Simulation summary

formula & space group & system & expt. & functional & remark & atomic volume [Å3/atom] \\
\hline
ordered Zr0.25Ti0.75Si & Pm, monoclinic & - & - & MACE-MPA-0 (machine-learned potential) & - & 15.6 \\
ordered W0.75Mo0.25S2 & P-6m2, hexagonal & +1% [1-100] uniaxial strain & - & PBE+D3(BJ) & - & 17.5 \\
Na2Mn3VO8 & R-3m, rhombohedral & at p = 8 GPa & - & PET-OMat-S (machine-learned potential) & - & 11.1 \\
MnFePtNi & Pmm2 & - & - & PET-OMat-S (machine-learned potential) & - & 13.1 \\
HFeO2 & Cmcm, orthorhombic & - & volume 9.26 Å³/atom (diffraction) & PBEsol & not the ground state; doubtful: the cell's symmetry or starting geometry may have kept it from a lower structure & 8.2 \\
SnSc2Se4 & I-4m2, tetragonal & - & - & PET-MAD-S 1.6 (machine-learned potential) & - & 25.3 \\
beta-Mg3As2 & P-3m1 & - & Mg3As2 (Pn-3m): volume 22.70 Å³/atom (diffraction) & PBEsol & - & 21.0 \\
VTaNbC3 & P-3m1, trigonal & P-3m1 ordered phase, 0% dissimilar pairs & - & PBEsol & - & 10.3 \\
MnSiN2 & Cm, monoclinic & -3% [001] uniaxial strain & unstrained MnSiN2 (Pna21): volume 10.89 Å³/atom (diffraction) & SevenNet-0+D3(BJ) (machine-learned potential) & - & 9.8 \\
Nb4AlC3 & P63/mmc & at 4 GPa & - & PET-OMat-S (machine-learned potential) & - & 12.9 \\
Li6LaYSb4 & P2/m, monoclinic & - & - & SevenNet-0+D3(BJ) (machine-learned potential) & - & 21.1 \\
ScInO3 & P6_3/mmc, hexagonal & biaxially strained by -3% in the (10-10) plane & - & CHGNet 0.3.0 (machine-learned potential) & - & 12.9 \\
Sr2GaNbO6 & P4/mmm, tetragonal & - & - & MACE-MPA-0 (machine-learned potential) & - & 13.0 \\
SrZrO3 & R3m, rhombohedral & - & SrZrO3 (Pnma): volume 13.79 Å³/atom (diffraction) & WC & - & 14.2 \\
K2SbNbO6 & P4/mmm, tetragonal & biaxially strained by -2.4% in the (001) plane & - & PW91 & - & 12.5 \\
SiO2 & Imma, orthorhombic & biaxially strained by +0.8% in the (100) plane & unstrained SiO2 (P3221): volume 12.55 Å³/atom (diffraction) & r2SCAN & - & 18.7 \\